When CaNiSi2 in Cmcm is calculated with HSE06, the theoretical energy band gap is 0.00 eV.
In the lab, Bi2S3 (Pnma) shows a band gap of 1.3 eV (direct). When bismuthinite (Bi2S3) in Pnma is calculated with r²SCAN+D3(BJ), the theoretical energy band gap is 1.64 eV.
We ran SOGGA on HfMn4Zn in F-43m and found that its theoretical energy band gap is 0.00 eV.
We ran r2SCAN on CsRbO₂ in C2/c (in the CsKO₂ lattice) and found that its theoretical energy band gap is 2.66 eV.
When AgCuAl₂Se₄ in Pmm2 is calculated with HSE06, the theoretical energy band gap is 1.77 eV.
As measured, Se (rhombohedral (Se6 rings), R-3) at ambient pressure has a band gap of 1.9 eV. We ran r²SCAN+rVV10 on Se in R-3 (at 1.5 GPa) and found that its theoretical energy band gap is 1.30 eV.
We ran WC on Ga5As2Sb3 in I-4m2 (+2.4% uniaxial strain along [110]) and found that its theoretical energy band gap is 0.00 eV.
We ran r2SCAN on Al₂ZnSnN₄ in Pm and found that its theoretical energy band gap is 1.24 eV.
As measured, MgGeN2 (Pna21) has a band gap of 4.28 eV (film, optical transmittance). We ran r2SCAN on MgGeN2 in R-3m and found that its theoretical energy band gap is 3.06 eV.
In the lab, CdSe (α, P63mc) shows a band gap of 1.74 eV (298 K). When B1 CdSe is calculated with HSE06+D3(BJ) (remark: doubtful), the theoretical energy band gap is 0.38 eV.
We ran DD-r²SCANH on Li4UO5 in I4/m (+2.25% biaxial strain in the (001) plane, other dimensions held) and found that its theoretical energy band gap is 5.07 eV.
When Hf₃Pt₂NiGe₃ in P3m1 is calculated with HSE06, the theoretical energy band gap is 1.05 eV.